DFT-HSE06 run on Al4CN2O in I-4 finished: computed band gap E_g = 2.98 eV
GW (G₀W₀@r2SCAN) run on CdMgSe4Si in I-4 finished: computed band gap E_g = 3.35 eV
DFT-HSE06 run on ClHSr in P4/nmm finished: computed band gap E_g = 5.07 eV
r2SCAN+rVV10 run on GaNaTe2 in I-42d finished: computed band gap E_g = 1.97 eV
DFT-HSE06 run on GaLiN4Si2 in Pm finished: computed band gap E_g = 3.73 eV
HSE06+D3 run on Tl2Cu2GeS4 in P2/c finished: computed band gap E_g = 1.40 eV
DFT-r2SCAN run on AuCaPb in Pmmn finished: computed band gap E_g = 0.00 eV
r2SCAN+rVV10 run on Te4Zr5 in I4/m finished: computed band gap E_g = 0.00 eV
DD-r2SCANH with spin-orbit coupling run on AsCuK6O2 in C2/m finished: computed band gap E_g = 2.16 eV
DFT-HSE06 run on Se2TeZn3 in P3m1 finished: computed band gap E_g = 1.56 eV
DD-r2SCANH run on AlClO in Pmmn finished: computed band gap E_g = 9.40 eV
DFT-r2SCAN run on CoGa5Ti in P4/mmm finished: computed band gap E_g = 0.00 eV
DFT-HSE06 run on zircon-type O4PSc in I41/amd finished: computed band gap E_g = 6.70 eV [lab value: optical gap 7.5 eV (powder, exciton peak in VUV luminescence excitation spectrum)]
DFT-HSE06 run on Ga2I3 in P21/c finished: computed band gap E_g = 3.01 eV
DFT-HSE06 run on O4PtSn in P21/c finished: computed band gap E_g = 2.67 eV
DFT-r2SCAN run on Bi2Ca2O9Pb in R-3 finished: computed band gap E_g = 1.59 eV
an optimally tuned hybrid with spin-orbit coupling run on Ba2Ca(O2)3 in C2/c finished: computed band gap E_g = 5.40 eV
DFT-r2SCAN run on LaNaSe4Si in Ama2 finished: computed band gap E_g = 2.28 eV
DFT-HSE06 run on F6Mg2Zn in P42/mnm finished: computed band gap E_g = 8.03 eV
DD-r2SCANH with spin-orbit coupling run on Ruddlesden-Popper CdCl4Cs2 finished: computed band gap E_g = 6.52 eV [lab value: CdCl4Cs2 (Ruddlesden-Popper n=1, I4/mmm): optical gap 4.91 eV (nanostructure, 11 nm, diffuse reflectance UV-vis)]
DFT-HSE06 run on Li3Mg2SbTe2 in P3m1 finished: computed band gap E_g = 2.34 eV
DFT-HSE06 run on Cu3Rb3Sb2 in R-3m finished: computed band gap E_g = 1.88 eV
r2SCAN+rVV10 run on GeO3Pb in P21/c finished: computed band gap E_g = 2.85 eV [lab value: GeO3Pb (phase not stated): optical gap 3.94 eV (powder, nanostructure, flower-like microstructures of nanorods 100-300 nm wide, optical absorption edge)]
DFT-r2SCAN run on La2Ru2Al in C2/c finished: computed band gap E_g = 0.00 eV